DFT results

Compound & Space group & Case & Theory & Remark & Result & expt. \\
\hline
AuAlSeTe & I212121 & - & DFT (PBEsol) & - & volume 26.6 Å3/atom & - \\
Pb₅S₂Se₂Te & R3m & +1% [0001] uniaxial strain & HSE06 hybrid DFT & - & lattice constant a 4.338 Å; cell parameter along the c axis 53.88 Å; theoretical density 7.860 g/cm³; avg. NN distance rNN 3.054 Å; shortest bond length from Te to its first coordination sphere 3.212 Å; maximum distance from Te to its first-shell neighbors 3.228 Å & - \\
SrB₂ZrS₃O₃ & P1 & - & PBE0-1/3 & - & θD from elastic constants 392.4 K & - \\
β-gallium nitride & - & +0.75% [111] uniaxial strain & revPBE0 & - & computed bandgap 3.67 eV & unstrained GaN (cubic, F-43m): band gap = 3.3 eV \\
GaAlBaB₂O₇ & R3 & +2.4% [112̄0] uniaxial strain & r2SCAN+D4 & without LO-TO splitting & maximum zone-center phonon frequency (no LO-TO splitting) 1311 cm⁻¹ & - \\
W₃NbTa₂C₄ & Pm & - & DFT (PBEsol) & - & polycrystalline P-wave velocity 5.976 km/s; S-wave velocity of the polycrystalline material 3.211 km/s; θD from elastic constants 466.8 K & - \\
LaHO2 & P21/m & - & r2SCAN meta-GGA & - & theoretical density 5.308 g/cm³; avg. NN distance rNN 1.683 Å; lattice constant a 4.447 Å; b 3.943 Å; cell parameter along the c axis 6.425 Å; lattice parameter β (conventional cell) 107.3 ° & density = 5360 kg/m³ (monoclinic) \\
ScB₃N₄ & Pm & - & DFT (PBEsol) & - & enthalpy of formation -1.06 eV atom⁻¹ & - \\
Ag₂KCl₃ & Immm & - & SevenNet-l3i5 (machine-learned potential) & - & softest optical mode frequency at q = 0 (negative if unstable) -27.78 cm⁻¹ & - \\
B2 ruthenium aluminide & Pm3̄m & - & TM & - & volume 13.2 Å3/atom & volume = 13.39 Å³/atom (diffraction) \\
Ti3Zn & I4/mmm & - & WC & - & density of states N(E) averaged over approximately EF ± 0.2 eV 0.948 states/eV per atom; ⟨vF⟩ 2.102 10⁵ m/s & - \\
InTi₂HfC & P4/mmm & - & PET-OMat-S (machine-learned potential) & - & G_Hill 80.92 GPa; modulus of elasticity (Hill average) 204.0 GPa; elastic modulus C11 269.9 GPa; elastic modulus C12 87.53 GPa; elastic modulus C13 71.71 GPa; elastic modulus C33 276.5 GPa & - \\
K₂Sb₂STe₂Se & P1 & - & DFT (PBEsol) & - & enthalpy of formation -0.57 eV atom⁻¹ & - \\
NaKSbH & P3m1 & - & r2SCAN+D3(BJ)-ATM & - & electron band mass 0.32 m0 & - \\
Al₃PtMg₃Si₂ & P6̄2m & - & DFT (PBEsol) & - & bulk modulus 92 GPa & - \\
Al₄AsSb₃ & I4̄2m & - & r2SCAN meta-GGA & - & volume 27.6 Å3/atom & - \\
NiFe₅ & P4/mmm & +3% [001] uniaxial strain & r2SCAN meta-GGA & not the ground state & density of states N(E) averaged over approximately EF ± 0.2 eV 0.640 states/eV per atom; spin polarization P close to the Fermi level -58.23 %; maximum site-projected spin moment 2.897 μ_B; strain energy 6.158 meV per atom; uniaxial stress (tension positive) 6.141 GPa & - \\
Y4AsSbBi2 & P2/m & - & r2SCAN+SOC & - & density of states N(E) averaged over approximately EF ± 0.2 eV 0.140 states/eV per atom & - \\
Zn₂PtGe & P6₃/mmc & - & r2SCAN meta-GGA & - & density of states N(E) averaged over approximately EF ± 0.2 eV 0.171 states/eV per atom & - \\
MoZnN₂ & P6₃/mmc & (0001) biaxial strain, ε = +1% & TASK & - & computed minimum vertical band gap 1.871 eV & - \\
InScF₄ & C2/c & - & DFT (PBEsol) & without LO-TO splitting & maximum zone-center phonon frequency (no LO-TO splitting) 563 cm⁻¹ & - \\
IrLaC₂ & Cmcm & - & DFT (PBEsol) & - & G_Hill 96.92 GPa; modulus of elasticity (Hill average) 247.2 GPa; Hill-averaged Poisson ratio 0.275; polycrystalline P-wave velocity 5.471 km/s; S-wave velocity of the polycrystalline material 3.047 km/s; θD from elastic constants 417.9 K & - \\
GaScN₂ & P4/nmm & - & MS-PBEl & - & volume 10.8 Å3/atom & - \\
AlScN₂ & R3̄m & (0001) biaxial strain, ε = +2% & r2SCAN-L & - & volume 10.1 Å3/atom & - \\
PdV₂ & P4/nmm & 6 GPa & DFT (PBEsol) & - & computed bandgap 0.00 eV & - \\
PdYAs & P6₃mc & - & DFT (PBEsol) & - & density of states N(E) averaged over approximately EF ± 0.2 eV 0.183 states/eV per atom; G_Hill 47.26 GPa; modulus of elasticity (Hill average) 124.3 GPa; elastic modulus C11 210.6 GPa; elastic modulus C12 124.8 GPa; elastic modulus C13 66.72 GPa & - \\
cubic BaF2 & Fm-3m & -0.8% biaxial strain in the (110) plane & GLLB-SC & - & computed minimum vertical band gap 12.73 eV & unstrained BaF2 (Fm-3m): smallest direct gap = 11.0 eV (far-UV reflectance) \\
PbHgCu₂S₄ & I4̄2m & (001) biaxial strain, ε = +2% & DFT (PBEsol) & without LO-TO splitting & maximum zone-center phonon frequency (no LO-TO splitting) 291 cm⁻¹ & - \\
Zr₃Ca₂SrN₆ & C2/m & - & DFT (PBEsol) & - & enthalpy of formation -1.58 eV atom⁻¹ & - \\
BaBiO2I & I4mm & - & HSE06 hybrid DFT & - & computed bandgap 2.92 eV & - \\
AlCu₄Mg & F4̄3m & - & r2SCAN meta-GGA & - & theoretical density 6.336 g/cm³; avg. NN distance rNN 2.556 Å; lattice constant a 6.842 Å; ⟨d⟩ from the Al site to its 16 NNs 2.868 Å & - \\
Cd₂BeSTe₂ & Cm & - & HSE06 hybrid DFT & - & computed bandgap 1.91 eV & - \\